DFT results

At the PET-OMat-S (machine-learned potential) level, Ir3Se2Te4 (space group C2/m, No. 12) (+0.75% [100] uniaxial strain) shows a volume of 23.1 Å³ per atom.
According to DFT (PBEsol), NiCr2S4 (space group Fd-3m, No. 227) (remark: doubtful) has a density of 4.445 g/cm³, a mean distance to the nearest neighbour of 2.202 Å, a lattice constant a of 9.545 Å and a mean distance from the Cr site to its 6 nearest neighbours of 2.341 Å.
At the HSE06+D3 level, xenon (Xe) (space group Fm-3m, No. 225) (at a pressure of 8 GPa) shows a computed smallest direct gap of 7.983 eV and a hole mass (harmonic mean over directions) of 0.650 m_e. In the lab, Xe (solid, Fm-3m) at ambient pressure shows a band gap of 9.3 eV (55 K).
At the DFT (LDA) level, BeAg2GeO4 (space group I-4) shows a computed smallest direct gap of 0.760 eV.
According to DFT (r2SCAN), TaV7 (space group I4/mmm) has a volume of 13.9 Å³ per atom.
According to PET-OMat-S (machine-learned potential), Mg2Zn6S5Se3 (space group P3m1, No. 156) has a formation energy of -0.90 eV per atom.
According to PET-OMat-S (machine-learned potential), LaBiTe (space group P4/nmm, No. 129) has a formation energy of -1.22 eV per atom.
At the DFT (r2SCAN) level, hexagonal WO3 (space group P6/mmm) (+2.25% shear strain between [1-100] and [0001]) (remark: doubtful) shows a hole mass (harmonic mean over directions) of 1.838 m_e.
At the DFT (r2SCAN) level, MnFeCo2Pb2 (space group Pmc21, No. 26) shows a magnetic moment of 1.52 μB per atom.
At the r²SCAN+SOC level, NpH2 (space group Fm-3m) (+1.6% biaxial strain in the (001) plane) (remark: not the ground state) shows a magnetic moment of 1.15 μB per atom.
At the BEEF-vdW level, TiMo2VTe8 (space group Pmm2, No. 25) shows a density of states within about 0.4 eV of the Fermi level of 0.642 states/eV per atom, a spin polarisation near the Fermi level of -8.05 % and a largest spin moment on one atom of 0.748 μB.
At the DFT (r2SCAN) level, Ca2AuO2I (space group R-3m, No. 166) (+1.5% isotropic strain within the (10-10) plane) shows an onset of strong absorption (10 per μm) of 3.551 eV, a reflectance at 589 nm of 14.66 %, a refractive index at 589 nm of 2.241 and an extinction coefficient at 589 nm of 0.000.
According to DFT (r2SCAN), Hg3S2Te (space group P63mc, No. 186) has a formation energy of -0.15 eV per atom.
According to mBEEF, CaAs (space group P-62m, No. 189) (+1% [0001] uniaxial strain) has a computed band gap of 0.23 eV.
According to DFT (r2SCAN), Sc2PBi (space group P63/mmc, No. 194) has a volume of 22.6 Å³ per atom.
According to PET-MAD-S 1.6+D3(BJ) (machine-learned potential), Ag2HfCl6 (space group R-3, No. 148) (remark: without LO-TO splitting) has a highest zone-center phonon of 331 cm⁻¹.
At the WC level, Nb5Ag3 (space group C2/m) shows a volume of 17.5 Å³ per atom.
According to SevenNet-0+D3(BJ) (machine-learned potential), o-silicon phosphide has a volume of 19.5 Å³ per atom. When it is measured, the volume is 20.64 Å³/atom (293 K, diffraction).
At the SevenNet-0 (machine-learned potential) level, Hf3Ni3Ge2Si (space group P-62m, No. 189) (+3.6% isotropic strain within the (10-10) plane) shows a volume of 15.5 Å³ per atom.
According to PET-MAD-S 1.6 (machine-learned potential), Be3Zn2CdSe3Te3 (space group Cm, No. 8) has a bulk modulus of 53 GPa.
At the rSCAN level, SnSi5C3Ge3 (space group P3m1, No. 156) (remark: doubtful) shows a density of states within about 0.4 eV of the Fermi level of 0.217 states/eV per atom.
According to DFT (r2SCAN), Fe3MnPtNi7 (space group Pmmm, No. 47) has a longitudinal speed of sound in a polycrystal of 5.687 km/s, a transverse speed of sound in a polycrystal of 3.046 km/s and an elastic Debye temperature of 446.7 K.
At the DFT (PBEsol) level, Sc2Al3SiGe (space group P-1, No. 2) (+4.5% (001) biaxial strain, out-of-plane dimension fixed) shows a density of states within about 0.4 eV of the Fermi level of 0.338 states/eV per atom, an energy relative to the unstrained cell of 44.74 meV/atom and a mean in-plane stress, positive in tension of 8.246 GPa.
At the PET-OMAD-S (machine-learned potential) level, Na3Zn (space group Fm-3m, No. 225) (remark: without LO-TO splitting) shows a highest zone-center phonon of 150 cm⁻¹.
At the PBE0 level, Cs2RbTl3I6 (space group C2/m, No. 12) (-3.6% (001) biaxial strain, out-of-plane dimension fixed) shows a computed band gap of 4.52 eV.
According to hybrid DFT (HSE06), NaMgBiI6 (space group P312, No. 149) (remark: doubtful) has an electron effective mass of 0.87 electron masses.
At the hybrid DFT (HSE06) level, Ti2CoAl5 (space group C2/m) shows a computed band gap of 0.00 eV.
According to BLYP, molybdenum dioxide (MoO2) (space group Pbcn, No. 60) (remark: doubtful: it includes the strain energy of another functional's geometry) has an energy relative to the Pa-3 structure of -221.3 meV/atom.
At the HSE06+D3 level, AlGaS3 (space group R3m) shows a computed band gap of 1.47 eV.
According to evGW0@r²SCAN, MgZn4SSe4 (space group I-4m2, No. 119) has a computed smallest direct gap of 2.981 eV.
According to hybrid DFT (HSE06), KBiHfTiO6 (space group F-43m) has a computed smallest direct gap of 2.471 eV.
At the DFT (PBEsol) level, γ-brass Cu9In4 (at a pressure of 2.5 GPa) (remark: doubtful) shows a change in volume of -1.856 %.